Calculated properties

ordered Cd$_{0.5}$Hg$_{0.5}$Se$_{0.25}$Te$_{0.75}$ in P3m1
functional: HSE06
calculated band gap: 0.25 eV

Hf$_2$TiS$_6$ in P$\bar{3}$m1, -2% biaxial strain in the (0001) plane
functional: HSE06+D3
calculated band gap: 1.06 eV

LiYPdGe in F$\bar{4}$3m
functional: LDA
calculated band gap: 0.58 eV

ordered AlP$_{0.2}$As$_{0.8}$ in Imm2
functional: HISS+SOC
calculated band gap: 2.27 eV

MnCo$_2$Al in Fm$\bar{3}$m, +1.6% biaxial strain in the (001) plane, other dimensions held
functional: PBEsol
calculated band gap: 0.00 eV

2H-MoTe$_2$ in P6$_3$/mmc, -1% uniaxial strain along [1-100]
functional: HSE06
calculated band gap: 1.21 eV
expt.: unstrained MoTe2 (2H hexagonal, P63/mmc): band gap = 0.83 eV

Ca$_2$CuO$_3$ in Immm, +2% biaxial strain in the (100) plane, other dimensions held
functional: PBEsol
calculated band gap: 0.00 eV
expt.: unstrained Ca2CuO3 (Immm): band gap = 1.7 eV (electron spectroscopy)

HgGeS in P3m1, -1.2% biaxial strain in the (0001) plane
functional: LDA
remark: doubtful: it relaxed to a cell whose proportions differ from the given one's by over 8%
calculated band gap: 0.00 eV

Ti$_4$BN$_3$ in Pm$\bar{3}$m, on the lattice of Hf4BN3
functional: optB88-vdW
calculated band gap: 0.00 eV

Cd$_4$BeTe$_5$ in R3m, -1% uniaxial strain along [0001]
functional: HSE06
calculated band gap: 1.80 eV

CdGeBi$_2$ in I$\bar{4}$2d, on the lattice of CdPbBi2
functional: HSE06
calculated band gap: 0.00 eV

BaTiAs$_2$O$_8$ in P$\bar{3}$
functional: LDA
calculated band gap: 2.79 eV

Cr2InGaO6 in Pm
functional: PBEsol
calculated band gap: 0.00 eV

In$_2$AlP$_2$As in P3m1, -0.5% biaxial strain in the (0001) plane
functional: LDA
calculated band gap: 0.81 eV

CaAg4Sb2 in R-3m
functional: OFR2
calculated band gap: 0.00 eV

RbPbIrH$_6$ in P3m1
functional: optB88-vdW
calculated band gap: 1.93 eV

SrLaNi2N2 in P-4m2
functional: HSE06
calculated band gap: 0.00 eV

InGa$_2$Al$_3$P$_6$ in P3m1
functional: LDA
calculated band gap: 1.08 eV

InB$_3$As$_2$Sb$_2$ in C2
functional: HSE06
calculated band gap: 0.63 eV

double perovskite MgLa$_2$GeO$_6$, at 15 GPa
functional: HSE06
calculated band gap: 6.01 eV

ordered In$_{0.25}$Ga$_{0.75}$P$_{0.25}$Sb$_{0.75}$ in P3m1
functional: HISS
calculated band gap: 0.00 eV

half-Heusler ScAuSn in F$\bar{4}$3m
functional: HSE06
calculated band gap: 0.31 eV

MoRu3Si2 in P4/mmm
functional: rev-vdW-DF2
calculated band gap: 0.00 eV

Be$_2$CdSe$_3$ in Cc
functional: HSE06
calculated band gap: 3.34 eV